DFT results

GGA-PBEsol run on cesium uranyl tetrachloride (Cs2UO2Cl4) [#12], ε_biax = +3% in the (010) plane (remark: without LO-TO splitting) finished: highest-frequency Γ mode without LO–TO splitting = 881 1/cm [measured: unstrained Cs2UO2Cl4 (C2/m): highest zone-centre phonon 922 cm⁻¹ (infrared spectroscopy)]
HSE06+D3 run on PbCa2Cl6 [#163] finished: V/N = 29.7 Å3/atom
PET-OMat-S (machine-learned potential) run on AgFe3Ti8 [#123] finished: formation energy = -0.21 eV atom⁻¹
LAK run on In4Al2N3As3 [#38] (remark: doubtful: it includes the strain energy of another functional's geometry) finished: formation energy = 0.05 eV atom⁻¹
GGA-PBEsol run on HgRbCsTe [#216] finished: computed band-gap energy = 1.85 eV
GGA-PBEsol run on FeSb2O6 [#149] finished: net magnetization = 0.47 μB per atom
PET-OMat-S (machine-learned potential) run on Al3CoTi4 [#8], ε_biax = +1% in the (001) plane finished: V/N = 15.7 Å3/atom
r²SCAN run on CuSc3O [#63] finished: DOS within ~0.2 eV of E_F = 0.835 states/eV per atom
optPBE-vdW run on lutetium disilicate (Lu2Si2O7) [#227] (remark: doubtful: it includes the strain energy of another functional's geometry) finished: formation energy = -3.28 eV atom⁻¹
GGA-PBEsol run on CuLaO2 [#194] finished: V/N = 17.7 Å3/atom [measured: CuLaO2 (R-3m): volume 18.10 Å³/atom (diffraction)]
r²SCAN run on InAu2PdCo [#156], uniaxially strained by +1% along [0001] finished: DOS within ~0.4 eV of E_F = 0.467 states/eV per atom, maximum site-projected spin moment = 2.134 μB, E(ε) − E(0) = 0.711 meV atom⁻¹, uniaxial stress (tension positive) = 0.946 GPa
r²SCAN run on Ga3ZnTi2 [#65], uniaxially strained by -1% along [100] finished: DOS within ~0.2 eV of E_F = 0.400 states/eV per atom, E(ε) − E(0) = 0.866 meV atom⁻¹, uniaxial stress (tension positive) = -1.804 GPa
MACE-MPA-0 (machine-learned potential) run on Rh2YMgSi2 [#164] finished: compression modulus = 114 GPa
GGA-PBEsol run on IrZnH6 [#148] finished: DOS within ~0.2 eV of E_F = 0.136 states/eV per atom
PET-OMat-S (machine-learned potential) run on Y2CoNi3Si4 [P-4m2], +1.5% biaxial strain in the (100) plane, other dimensions held finished: E(ε) − E(0) = 6.389 meV atom⁻¹, average of the two in-plane principal stresses (tension taken as positive) = 4.473 GPa
M06 run on ordered Cd0.2Hg0.4Zn0.4S [#160], at 8 GPa finished: computed direct band gap = 2.263 eV